DFT results

We ran r2SCAN meta-GGA on MgZn4Se5 [I-4] and found that its bulk modulus K is 62 GPa.
When Rb6Si10O23 [Amm2] is calculated with TASK, the computed direct–fundamental bandgap difference (TASK) is 0.07 eV.
We ran r2SCAN+rVV10 on Sr2AlSbO6 [I4/m] and found that its total magnetic moment per atom is 0.0 μB/atom.
We ran r2SCAN+U on MgV3O8 [P21/c] (remark: the magnetic order is undecided) and found that its total magnetic moment per atom is 0.1 μB/atom.
We ran Boltzmann equation in r2SCAN on MgCr2Se4 [Fd-3m] and found that its relative coherence contribution to the lattice thermal conductivity at 300 K (BTE, r2SCAN) is 1.96 % and its mean relative phonon linewidth at 300 K (BTE, r2SCAN) is 0.53 %.
When NaCu4As2 [R-3m] is calculated with r2SCAN+rVV10, the bulk modulus K is 66 GPa.
We ran r2SCAN+rVV10 on Hf2ZrN4 [Cmcm] and found that its maximum acousto-optic figure of merit M_2 for longitudinal waves is 5.38 10⁻¹⁵ s³/kg, its largest Brillouin scattering figure of merit n⁷p²/ρv is 667 10⁻⁹ m² s/kg, its pressure dependence of the mean index of refraction d⟨n⟩/dP is 3.37 10⁻³ per GPa and its maximum stress-optic coefficient is 5.79 per TPa.
We ran a learned potential, at 300 K with vibrations, on a structure that the potential relaxed and DFT didn't on Pt5HgP [P4/mmm] and found that its MLIP atomic volume at 300 K with phonon contributions is 15.63 Å³/atom.
We ran r2SCAN meta-GGA on CdGaPS [R3m] and found that its a-axis lattice thermal conductivity at 300 K (r2SCAN, phonon BTE) is 20.57 W/m·K, its κ_L along b at 300 K (r2SCAN, phonon BTE) is 20.57 W/m·K, its lattice thermal conductivity along [001] at 300 K obtained by solving the BTE with r2SCAN force constants is 15.89 W/m·K, its cutoff MFP giving half of the total lattice thermal conductivity at 300 K by the BTE with the r2SCAN meta-GGA is 124.6 nm, its isotopically pure average lattice thermal conductivity at 300 K (r2SCAN, BTE) is 20.05 W/m·K and its four-phonon scattering fraction for heat-carrying modes at 300 K from the Boltzmann transport equation with r2SCAN is 17.0 %.
When MgHg2Cd2Te5 [I-4m2] is calculated with Boltzmann equation in r2SCAN+rVV10, the relative coherence contribution to the lattice thermal conductivity at 300 K (BTE, r2SCAN) is 13.60 %, the anisotropy factor κ_lat(max)/κ_lat(min) at T = 300 K from the BTE with the r2SCAN meta-GGA is 1.50, the lattice thermal conductivity along the least conductive direction at 300 K (BTE, r2SCAN) is 0.50 W/m·K, the mean relative phonon linewidth at 300 K (BTE, r2SCAN) is 5.80 % and the average κ_lat (r2SCAN+vdW, 300 K) is 0.662 W/m·K.
When Ga2GeO5 [I41/amd] (temperature: 300, mass of: Ge, mass: 28.1) is calculated with Boltzmann equation in r2SCAN, with Ge's mass set to 28.1, the directionally averaged κ_L at 300 K from the r2SCAN phonon BTE with one element's mass altered is 4.43 W/m·K, the largest eigenvalue of κ_lat (r2SCAN, phonon BTE, T = 300 K, one element's mass altered) is 5.50 W/m·K, the r2SCAN BTE phonon thermal conductivity κ_ph in the direction of poorest heat conduction at 300 K, with one element assigned a different mass is 2.30 W/m·K, the lattice thermal conductivity anisotropy κ_max/κ_min at 300 K with one element's mass changed (BTE, r2SCAN) is 2.39, the isotopically pure average lattice thermal conductivity at 300 K (r2SCAN, BTE, one element's mass changed) is 4.45 W/m·K and the average frequency-normalised phonon broadening at 300 K from Boltzmann transport in r2SCAN with a modified mass for one element is 4.23 %.
When Ti4TaOs [P3m1] is calculated with r2SCAN meta-GGA, the bulk modulus K is 164 GPa.
We ran full matrix elements in PBEsol, on HSE06's bands on chalcopyrite zinc germanium phosphide and found that its hole mobility μ_h (full matrix elements) is 480 cm²/(V s).
When AgZnInSe3 [Cm] is calculated with r2SCAN's bands fitted to HSE06's (with spin-orbit coupling), the input bandgap (HSE06+SOC) is 0.93 eV.
We ran Boltzmann equation in r2SCAN on KSbB2O6 [Cc] and found that its relative coherence contribution to the lattice thermal conductivity at 300 K (BTE, r2SCAN) is 20.64 %, its anisotropy factor κ_lat(max)/κ_lat(min) at T = 300 K from the BTE with the r2SCAN meta-GGA is 1.72, its lattice thermal conductivity along the least conductive direction at 300 K (BTE, r2SCAN) is 1.51 W/m·K, its mean relative phonon linewidth at 300 K (BTE, r2SCAN) is 4.37 % and its mean phonon thermal conductivity at 300 K calculated with the r2SCAN functional is 1.93 W/m·K.
We ran HSE06, on the structure from r2SCAN+rVV10 on CsZnBr3 [Pnma] and found that its high-frequency dielectric constant (HSE06) is 3.07.
We ran PBE0 on SmTmO3 [Pnma] (remark: without LO-TO splitting) and found that its ω_max(Γ) is 652 cm⁻¹.
We ran r2SCAN+U on the (100) surface of BiCrO3 [Pnma] and found that its surface formation energy is 1.2 J/m2.
When Cu2MgSiSe2S2 [C2] is calculated with HSE06 hybrid DFT, the computed min. direct gap is 2.53 eV.
When Sc4BS3 [R-3m] is calculated with DFT-LDA, the average volume per atom is 16 Å³/atom.
We ran r2SCAN meta-GGA on Nb2Pd3Se8 [Pbam] and found that its total magnetic moment per atom is 0.0 μB/atom.
We ran r2SCANh on R-Nb2O5 [C2/m] (remark: without LO-TO splitting) and found that its ω_max(Γ) is 840 cm⁻¹. Measurements on Nb2O5 (C2/m) find a highest zone-centre phonon of 995 cm⁻¹ (N, 298 K).
We ran r2SCAN meta-GGA on In3Te2 [R-3m] and found that its ω_log (r2SCAN) is 8.4 meV, its r2SCAN London penetration depth λ_L in the clean limit is 55 nm, its clean-limit coherence length (r2SCAN) is 1343 nm and its λ⟨ω²⟩ (r2SCAN) is 46 meV².
We ran Boltzmann equation in r2SCAN+rVV10, with Cs's mass set to 23 on CsHoTe2 [R-3m] (temperature: 300, mass of: Cs, mass: 23.0) and found that its directionally averaged κ_L at 300 K from the r2SCAN phonon BTE with one element's mass altered is 2.81 W/m·K, its largest eigenvalue of κ_lat (r2SCAN, phonon BTE, T = 300 K, one element's mass altered) is 3.12 W/m·K, its r2SCAN BTE phonon thermal conductivity κ_ph in the direction of poorest heat conduction at 300 K, with one element assigned a different mass is 2.18 W/m·K, its lattice thermal conductivity anisotropy κ_max/κ_min at 300 K with one element's mass changed (BTE, r2SCAN) is 1.43, its isotopically pure average lattice thermal conductivity at 300 K (r2SCAN, BTE, one element's mass changed) is 2.85 W/m·K and its average frequency-normalised phonon broadening at 300 K from Boltzmann transport in r2SCAN with a modified mass for one element is 1.70 %.
When Hg2ZnTe3 [Imm2] (temperature: 300) is calculated with Boltzmann equation in r2SCAN+rVV10, the κ_l,avg (300 K, phonon BTE, r2SCAN) is 0.80 W/m·K, the lattice thermal conductivity along the least conductive direction at 300 K (BTE, r2SCAN) is 0.67 W/m·K, the anisotropy factor κ_lat(max)/κ_lat(min) at T = 300 K from the BTE with the r2SCAN meta-GGA is 1.40, the r2SCAN+vdW average phonon linewidth-to-frequency ratio at 300 K is 5.9 % and the relative coherence contribution to the lattice thermal conductivity at 300 K (dispersion-corrected r2SCAN) is 9.65 %.
When rock-salt MgS [Fm-3m] is calculated with AMSET without the carriers' screening of phonons (r2SCAN's bands fitted to HSE06's, with spin-orbit coupling), the fraction of electron scattering due to polar phonons in the pure crystal at 600 K is 99 %, the AMSET peak σS² along the most favourable axis divided by σS² along the least favourable axis at equal n-type doping and 600 K is 1.0, the AMSET power factor at 600 K and optimal electron doping along the most favourable axis is 6.8 μW/(cm K²), the σ (AMSET, n_e = 10¹⁹ cm⁻³, T = 600 K) is 33 S/cm and the μ_n from AMSET at 600 K and 10¹⁹ electrons/cm³ is 20 cm²/(V s).
We ran r2SCAN+rVV10 on CdBr [R-3m] (temperature: 300) and found that its κ_L along the highest-κ direction at 300 K (r2SCAN, BTE) is 1.59 W/m·K, its isotopically pure average lattice thermal conductivity at 300 K (r2SCAN, BTE) is 1.28 W/m·K, its four-phonon scattering fraction for heat-carrying modes at 300 K from the Boltzmann transport equation with r2SCAN is 26.0 %, its cutoff MFP giving half of the total lattice thermal conductivity at 300 K by the BTE with the r2SCAN meta-GGA is 17.2 nm, its a-axis lattice thermal conductivity at 300 K (r2SCAN, phonon BTE) is 1.59 W/m·K and its κ_L along b at 300 K (r2SCAN, phonon BTE) is 1.59 W/m·K.
When NdAg3Te3 [R-3] is calculated with HSE06 hybrid DFT (remark: 4f levels left out), the computed energy gap is 1.7 eV.
We ran isotropic Eliashberg theory in r2SCAN on Sc4Se3S [R-3m] (spin-orbit: if heavy) and found that its isotropic Migdal–Eliashberg critical temperature is 3.0 K.
When Ba3O [R-3] is calculated with r2SCAN, from the optical spectrum, the conduction-electron plasma energy is 1.61 eV.
When TmPO4 [I41/amd] is calculated with r2SCAN+rVV10, the heat of formation is -3.4 eV per atom. In experiments on TmPO4 (I41/amd), the formation enthalpy is -1965 kJ/mol (powder, 298.15 K, oxide-melt solution calorimetry).
When YB2C2 [P4/mbm] is calculated with r2SCAN, for the best-conducting or the mean polarisation, the E_pl of the lowest plasmon mode (best-conducting or average polarization) is 1.66 eV.